Simulation summary

Task: estimate the DFT (r2SCAN) result for NaCaN4 (I41/amd).
Answer: maximum local magnetic moment 0.15 μB, magnetisation μ_0M 0.00 T, absolute value of the spin polarization at E_F 0.00 % and FM stabilisation energy against the most favourable competing order -14 meV per magnetic atom

Q: What does DFT (r2SCAN) give for N1 Sc3 Zr5 (#156) (remark: the magnetic order is undecided)?
A: The maximum local magnetic moment is 0.28 μB, the magnetisation μ_0M is 0.09 T, the absolute value of the spin polarization at E_F is 22 % and the FM stabilisation energy against the most favourable competing order is -1 meV per magnetic atom.

Task: estimate the r2SCAN+rVV10 result for Br1 Gd1 O1 (#129).
Answer: maximum local magnetic moment 6.85 μB, magnetisation μ_0M 0.00 T and FM stabilisation energy against the most favourable competing order -5 meV per magnetic atom

Q: What does r2SCAN+U give for Cs5 Ni1 O4 (#14) (remark: the magnetic order is undecided)?
A: The maximum local magnetic moment is 1.82 μB, the magnetisation μ_0M is 0.12 T and the FM stabilisation energy against the most favourable competing order is 0.0 meV per magnetic atom.

Q: What does DFT (r2SCAN) give for MnCoNi6 (P4/mmm)?
A: The maximum local magnetic moment is 3.59 μB, the magnetisation μ_0M is 1.35 T, the absolute value of the spin polarization at E_F is 64 % and the FM stabilisation energy against the most favourable competing order is 45 meV per magnetic atom.

In experiments on NaVO2 (C2/m), the ordered moment is 0.98 μB (powder, for V).
Q: What does r2SCAN+U give for NaVO2 (R-3m)?
A: The maximum local magnetic moment is 1.52 μB, the magnetisation μ_0M is 0.00 T and the FM stabilisation energy against the most favourable competing order is -45 meV per magnetic atom.

Q: What does DFT (r2SCAN) give for Ga4 Hg2 Mn1 Sn2 (#10)?
A: The maximum local magnetic moment is 3.31 μB, the magnetisation μ_0M is 0.00 T, the absolute value of the spin polarization at E_F is 0.00 % and the FM stabilisation energy against the most favourable competing order is -24.4 meV per magnetic atom.

Q: What does r2SCAN+rVV10 give for Cr1 S3 Si1 (#162)?
A: The maximum local magnetic moment is 2.76 μB, the magnetisation μ_0M is 0.00 T and the FM stabilisation energy against the most favourable competing order is -40 meV per magnetic atom.

Task: estimate the r2SCAN+D4 result for Hf1 I1 (#129).
Answer: maximum local magnetic moment 0.30 μB, magnetisation μ_0M 0.00 T, absolute value of the spin polarization at E_F 0.00 % and FM stabilisation energy against the most favourable competing order -19 meV per magnetic atom

Task: estimate the DFT (r2SCAN) result for Fe1 Mg4 S5 (#166).
Answer: maximum local magnetic moment 3.46 μB, magnetisation μ_0M 0.00 T and FM stabilisation energy against the most favourable competing order -2 meV per magnetic atom

Task: estimate the r2SCAN+U result for Cr5 O12 (#148).
Answer: maximum local magnetic moment 2.28 μB, magnetisation μ_0M 0.00 T and FM stabilisation energy against the most favourable competing order -16 meV per magnetic atom

Q: What does rev-vdW-DF2 give for Ga1 S2 (#160) (remark: the magnetic order is undecided)?
A: The maximum local magnetic moment is 0.23 μB, the magnetisation μ_0M is 0.06 T, the absolute value of the spin polarization at E_F is 3 % and the FM stabilisation energy against the most favourable competing order is 0.0 meV per magnetic atom.

Task: estimate the DFT (r2SCAN) result for Mo3 O12 Sr4 Ti1 (#123).
Answer: maximum local magnetic moment 0.73 μB, magnetisation μ_0M 0.00 T and absolute value of the spin polarization at E_F 0.00 %

Task: estimate the DFT (r2SCAN) result for Fe1 Li1 Mn1 N4 Si1 (#82) (remark: the magnetic order is undecided).
Answer: maximum local magnetic moment 3.32 μB, magnetisation μ_0M 0.28 T, absolute value of the spin polarization at E_F 100 % and FM stabilisation energy against the most favourable competing order -298 meV per magnetic atom

Q: What does DFT (r2SCAN) give for Cs7B12H12 (R-3m) (remark: the magnetic order is undecided)?
A: The maximum local magnetic moment is 0.02 μB, the magnetisation μ_0M is 0.01 T and the absolute value of the spin polarization at E_F is 48 %.

Q: What does DFT (r2SCAN) give for Re1 Ru7 Sc6 Sn2 (#166) (remark: the magnetic order is undecided)?
A: The maximum local magnetic moment is 0.32 μB, the magnetisation μ_0M is 0.03 T and the absolute value of the spin polarization at E_F is 13 %.

Q: What does DFT (r2SCAN) give for defect pyrochlore CsW2O6?
A: The maximum local magnetic moment is 0.23 μB, the magnetisation μ_0M is 0.08 T and the FM stabilisation energy against the most favourable competing order is 11 meV per magnetic atom.

Q: What does r2SCAN+U give for Cr2 Nb1 O14 Sb1 Y4 (#12) (remark: the magnetic order is undecided)?
A: The maximum local magnetic moment is 2.47 μB, the magnetisation μ_0M is 0.26 T and the FM stabilisation energy against the most favourable competing order is -1 meV per magnetic atom.

In experiments on FeCo (Pm-3m), the ordered moment is 3.05 μB (ordered CsCl type, for Fe, approximate) and the saturation magnetisation is 2.433 T (wairauite).
Task: estimate the DFT (r2SCAN) result for B2 FeCo (Pm-3m).
Answer: maximum local magnetic moment 3.09 μB, magnetisation μ_0M 2.46 T, absolute value of the spin polarization at E_F 18 % and FM stabilisation energy against the most favourable competing order 339 meV per magnetic atom

Task: estimate the DFT (r2SCAN) result for Al3 Mn4 Si5 (#99).
Answer: maximum local magnetic moment 1.17 μB and FM stabilisation energy against the most favourable competing order -35 meV per magnetic atom

Measurements on Ca1 Cu1 O2 (P4/mmm) find an ordered moment of 0.51 μB (for Cu).
Task: estimate the r2SCAN+U result for Ca1 Cu1 O2 (#63).
Answer: maximum local magnetic moment 0.59 μB, magnetisation μ_0M 0.00 T and FM stabilisation energy against the most favourable competing order -153 meV per magnetic atom

Q: What does DFT (r2SCAN) give for Cr1 Mg1 S4 Sc1 (#74)?
A: The maximum local magnetic moment is 2.79 μB, the magnetisation μ_0M is 0.00 T and the FM stabilisation energy against the most favourable competing order is -5 meV per magnetic atom.

Q: What does r2SCAN+U+rVV10 give for Cu1 Ni3 O4 (#140)?
A: The maximum local magnetic moment is 1.66 μB, the magnetisation μ_0M is 0.00 T and the FM stabilisation energy against the most favourable competing order is -88 meV per magnetic atom.

Q: What does r2SCAN+U give for Cr1 Cs3 Fe1 K1 O8 (#156) (remark: the magnetic order is undecided)?
A: The maximum local magnetic moment is 1.41 μB, the magnetisation μ_0M is 0.00 T and the FM stabilisation energy against the most favourable competing order is 0.0 meV per magnetic atom.